Crystal  Space group  Case  Theory  Remark  Result  lab value
AgCuHgHfS4  I-4  -  r²SCAN  -  density 6.199 g/cm³; average nearest-neighbor distance 2.379 Å; lattice parameter a 5.736 Å; unit cell dimension c 11.05 Å; average of the 4 shortest interatomic distances from the Hf site 2.402 Å  -
Ag₂Bi₂CuFr₃  #2  P-1 ordered phase, 67% dissimilar pairs  HSE  -  computed bandgap energy 1.45 eV  -
Co₂Ni₄Pd₃  #12  -  EAM (force field)  without LO-TO splitting  maximum zone-center phonon frequency (no LO-TO splitting) 255 cm-1  -
BeMg₃S₂Te₂  #160  -  r²SCAN  -  me* 0.27 m₀  -
Hg3ZnS4  P-43m  P-42m order  HSE  -  lattice parameter a 5.800 Å; density 6.768 g/cm³; average nearest-neighbor distance 2.443 Å  -
Ag₂BiSnTe₄  #74  Imma ordered phase, 46% dissimilar pairs  WC  -  density of states within about 0.4 eV of the Fermi energy 0.323 states/eV per atom  -
MnGe2  I4/mcm  -  HSE  -  density of states within about 0.4 eV of the Fermi energy 0.340 states/eV per atom; spin polarization P close to the Fermi level -14.89 %; maximum site-projected spin moment 2.920 μ_B  -
magnesium boron nitride (Mg₃BN₃)  #123  +0.5% axial strain in the [001] direction  r²SCAN  -  computed smallest direct gap 0.893 eV  -
Gd₃Si₂  #127  -  r²SCAN  without LO-TO splitting  maximum zone-center phonon frequency (no LO-TO splitting) 337 cm-1  -
PtZn  #59  keeping the PtAg lattice  GGA-PBEsol  -  density of states within about 0.4 eV of the Fermi energy 0.415 states/eV per atom; Voigt–Reuss–Hill shear modulus 29.55 GPa; Hill-averaged Young's modulus 81.22 GPa; polycrystalline Poisson's ratio ν (Hill average) 0.374; isotropic aggregate VP 3.271 km s⁻¹; speed of sound (shear waves, polycrystal) 1.467 km s⁻¹  -
Ba2YInAg2S2Se4  C2/m  +0.75% uniaxial strain along [100]  r²SCAN  -  volume per atom 25.9 Å³/atom  -
C5H9NO6S  P-1  +3% uniaxial strain along [001], other dimensions held  HSE06+D3  -  average nearest-neighbor distance 1.135 Å; shortest bond length from H to its first coordination sphere 1.012 Å; maximum first-shell bond length around hydrogen 1.338 Å  -
Y2C electride  R-3m  +1.12% shear strain between [11-20] and [0001]  vdW-DF-C09  -  computed bandgap energy 0.00 eV  unstrained Y2C (R-3m): band gap = 0 eV (metallic, no gap)
Co₂Nb  #12  -  r²SCAN  doubtful: it relaxed to a cell whose proportions differ from the given one's by over 8%  density of states within about 0.2 eV of the Fermi energy 0.630 states/eV per atom; spin polarization P close to the Fermi level 7.15 %; Voigt–Reuss–Hill shear modulus 50.98 GPa; Hill-averaged Young's modulus 140.4 GPa; maximum site-projected spin moment 1.684 μ_B; polycrystalline Poisson's ratio ν (Hill average) 0.377  Co2Nb (Fd-3m): Young's modulus = 290 GPa (nanoindentation)
ordered In₁.₇₅Ga₀.₂₅AsBi  #6  +1% axial strain in the [010] direction  r²SCAN  -  total energy per atom referenced to zero strain 0.559 meV atom⁻¹; longitudinal stress in uniaxial tension (+) or compression (−) 0.573 GPa  -
Ir₈Mo  #139  -  SevenNet-0 (machine-learned potential)  -  Voigt–Reuss–Hill shear modulus 76.46 GPa; Hill-averaged Young's modulus 212.4 GPa; elastic tensor component C11 447.3 GPa; elastic tensor component C12 232.2 GPa; elastic tensor component C13 286.2 GPa; elastic tensor component C33 376.8 GPa  -